Computed values

According to sX-LDA, AgBa₂Sb (Fm3̄m) (at the lattice parameters of Ca₂AgSb) (remark: doubtful: the gap is so narrow that the bands may be crossed or inverted) has a calculated band-gap energy of 0.02 eV.
According to DFT-PBEsol, NaCl-type LaO (biaxial ε∥ = +1.5%, (001) plane) has a calculated band-gap energy of 0.00 eV. In experiments on unstrained LaO (NaCl type, Fm-3m), the band gap is 0 eV (metallic, no gap).
At the HISS level, AlAuCa (P6̄2m) (at the lattice parameters of CaCuAl) shows a calculated band-gap energy of 0.00 eV.
According to HSE06+D3(BJ), Mo₃S₂Se₆V (P3m1) has a calculated band-gap energy of 0.32 eV.
At the HSE06+D3(BJ) level, HfSSe (P3m1) (-1% biaxial strain in the (0001) plane) shows a calculated band-gap energy of 0.68 eV.
According to r2SCAN-L, Ca6Al2C (C2/m) (on the lattice of Ca6Al2O) has a calculated band-gap energy of 0.00 eV.
According to MVS, Ca₃LaO₉Y₃ (R3) has a calculated band-gap energy of 4.85 eV.
At the r2SCAN+SOC level, ordered V₅In₀.₅Ga₀.₅ (C2/m) shows a calculated band-gap energy of 0.00 eV.
At the HSE06+D3(BJ) level, ordered Si₀.₇₅Ge₀.₂₅S₂ (P1) shows a calculated band-gap energy of 3.60 eV.
At the DFT-PBEsol level, AgCsMgS₂ (Cmme) (+3% (010) biaxial strain, out-of-plane dimension fixed) shows a calculated band-gap energy of 2.42 eV.
At the GLLB-SC level, Cl₆GeScTl (P312) shows a calculated band-gap energy of 4.88 eV.
At the DFT (LDA) level, ordered AgIn₀.₅Ga₀.₅Se₂ (I4̄) shows a calculated band-gap energy of 0.00 eV. Measurements on AgIn0.5Ga0.5Se2 (alloy, I-42d) find a band gap of 1.4 eV (optical transmission edge).
According to DFT (r2SCAN), BaHfO₈V₂ (P3̄m1) (+2% (101̄0) biaxial strain, out-of-plane dimension fixed) has a calculated band-gap energy of 3.49 eV.
According to DFT (LDA), CdNaPTe₄ (I4̄) has a calculated band-gap energy of 0.69 eV.
According to DFT (r2SCAN), GeO₆Sc₂Zn (R3) ([112̄0], [11̄00] shear strain component = +1.8%) has a calculated band-gap energy of 4.12 eV.
According to DFT (LDA), Ge₂Mg₃PtZn₃ (P6̄2m) has a calculated band-gap energy of 0.00 eV.